DFT results

Formula; Symmetry; Case; observed; Theory; Remark; Result
silica; -; (110)-oriented slab, about 11 Å thick, with selenium in place of the outermost oxygen; -; DFT-PBEsol; -; "mean distance to the nearest neighbour 1.672 Å; height between the outermost atoms 11.52 Å; distance from a replaced site to the nearest atom of the rest of the film 2.073 Å"
ordered W₀.₇₅Mo₀.₂₅S₁.₇₅Te₀.₂₅; #8; two-dimensional (2D) nanosheet, 2 layers thick; -; PBE+D3(BJ); -; mean electron mass 0.47 m_e
ordered W₀.₅Mo₀.₅SSe; #8; -; -; PBE+D3(BJ); doubtful; mean electron mass 0.59 m_e
CsCl-type ruthenium monosilicide; -; (110) slab, thickness t = 6.2 Å; bulk RuSi (P213): band gap 0.31 eV (activated resistivity); PW91; -; calculated band gap 0.0 eV
CaAgP; #189; -; -; DFT-PBEsol; -; bulk modulus 78 GPa
ordered Sr₀.₂₅Ca₀.₇₅Si₂; #21; -; -; DFT (r2SCAN); -; "density 2.830 g/cm³; mean distance to the nearest neighbour 2.573 Å; lattice constant a 6.112 Å; lattice constant b 13.56 Å; lattice constant c 6.125 Å; mean distance from Sr to its 12 nearest neighbours 3.231 Å"
copper; -; (110) slab, thickness t = 14.2 Å; -; DFT-PBE; -; density of states within about 0.2 eV of the Fermi level 0.303 states/eV per atom
platinum; -; -; plasma energy 5.15 eV (fcc, optical); DFT-PBE; -; "Drude plasma energy (mean over directions) 8.481 eV; resistivity times mean free path, ρλ (mean over directions) 3.592 10⁻¹⁶ Ω m²"
hexagonal Ni₃Sn; -; (0001) slab, thickness t = 4.2 Å; -; DFT-PBEsol; -; "mean distance to the nearest neighbour 2.470 Å; distance between the film's outermost nuclei 2.583 Å; shortest distance between two atoms 2.413 Å"
BeFeCoSi; #216; (110) slab, thickness t = 3.8 Å; -; DFT (LDA); doubtful; calculated band gap 0.0 eV
WSeTe; #164; two-dimensional (2D) nanosheet, 2 layers thick; -; PBE+D3(BJ); doubtful; electron affinity 4.4 eV
In₂GaNAs₂; #156; neutral antisite In on the Ga sublattice (In_Ga), 24-atom supercell, elemental reference states; -; DFT-PBE; -; defect formation energy 0.8 eV
Ge₂SiP₃; #8; -; -; PBE+D3(BJ); -; mean spacing of the layers 6.094 Å
PdAu2; I4/mmm; neutral Pd vacancy, 27-atom cell; -; DFT-PBE; -; density of states within about 0.4 eV of the Fermi level 0.432 states/eV per atom
Cs₃HF₂; #71; -; -; DFT (LDA); -; elastic Debye temperature 175.8 K
orthorhombic perovskite SZO; #62; (001) slab, thickness t = 8.6 Å; -; DFT-PBEsol; -; "mean distance to the nearest neighbour 2.114 Å; distance between the film's outermost nuclei 7.585 Å; shortest distance between two atoms 1.924 Å"